According to r2SCAN, Gd4C2H2Se (space group R3m, #160) has a formation energy per atom of -0.84 eV atom⁻¹.
According to r2SCAN, calcium pyrovanadate (space group C2/m, #12) has a total magnetic moment per atom of 0.00 μB per atom.
According to r2SCAN, Li2IrCuZn2 (space group P-3m1, #164) has a formation energy per atom of -0.25 eV atom⁻¹.
According to r2SCAN+U+rVV10, Li2MnCl5 (space group C2/m, #12) has a total magnetic moment per atom of 0.00 μB per atom.
According to PBE, CeYBi (space group I4/mmm, #139) has a calculated band gap of 0.00 eV.
According to PBE, MnV2O5 (space group Cmcm, #63) has a volume per atom of 13.3 Å^3/atom.
According to r2SCAN, YCuS2 (space group P212121, #19) has a calculated band gap of 1.57 eV.
At the PBEsol level, ThPtGe (space group P63mc, #186) shows a volume per atom of 21.2 Å^3/atom.
According to PBE, ordered CoSn0.5Ge0.5Te (space group P21, #4) has a total magnetic moment per atom of 0.00 μB per atom.
At the r2SCAN level, Y2Os3Al (space group R-3m) shows a volume per atom of 18.1 Å^3/atom.
At the PBE level, dilithium tetrafluoroberyllate (space group Fd-3m, #227) shows a total magnetic moment per atom of 0.00 μB per atom.
According to PBE, LiVMoO6 (space group Cc, #9) has a total magnetic moment per atom of 0.00 μB per atom.
At the r2SCAN level, Fe4Ga (space group R-3m, #166) shows a maximum on-site magnetic moment of 2.66 μ_B, a magnetization of 1.94 T, a modulus of the electron spin polarization P(E_F) of 34 % and an E(lowest non-FM order) − E(FM) of 119.6 meV per magnetic atom.
At the PBE0 level, BaPb2F6 (space group I4/mmm, #139) shows a calculated direct band gap of 6.82 eV, a density ρ of 6.71 g cm⁻³ and an energy above the convex hull of competing phases of 5 meV atom⁻¹.
At the r2SCAN+rVV10 level, K35PtF39 (space group P4/m, #83) (no spin) shows a shear modulus of elasticity of 13.5 GPa and an elastic modulus (E) of 35.2 GPa.
At the r2SCAN level, Sc2Be3Zn (space group P63/mmc) shows a formation energy per atom of -0.16 eV atom⁻¹.
As measured, K2ZrF6 (Cmcm) has a volume of 14.46 Å³/atom (diffraction). At the PBE level, K2ZrF6 (space group P-3m1) shows a volume per atom of 17.1 Å^3/atom.
According to r2SCAN, Gd6MnBi2 (space group P-62m, #189) has a formation energy per atom of -0.62 eV atom⁻¹.
According to r2SCAN+rVV10, Cd3AsI3 (space group Cm, #8) has a volume per atom of 36.6 Å^3/atom.
According to r2SCAN, Ru4Pt5Sb (space group Cmmm, #65) has a formation energy per atom of -0.06 eV atom⁻¹.
At the r2SCAN level, ZrTaS3 (space group P6322) shows a density ρ of 6.25 g cm⁻³ and an atomization energy per atom of 6.06 eV atom⁻¹.
At the r2SCAN level, CaWMoO7 (space group Pma2) shows a shear modulus of elasticity of 29 GPa and an elastic modulus (E) of 73 GPa.
According to PBE, TiVF6 (space group P-31c, #163) has a volume per atom of 13.0 Å^3/atom.
According to r2SCAN+rVV10, Cs6Fe4O9 (space group C2, #5) has a density ρ of 5.00 g cm⁻³, an energy above the convex hull of competing phases of 13 meV atom⁻¹ and an atomization energy per atom of 4.38 eV atom⁻¹.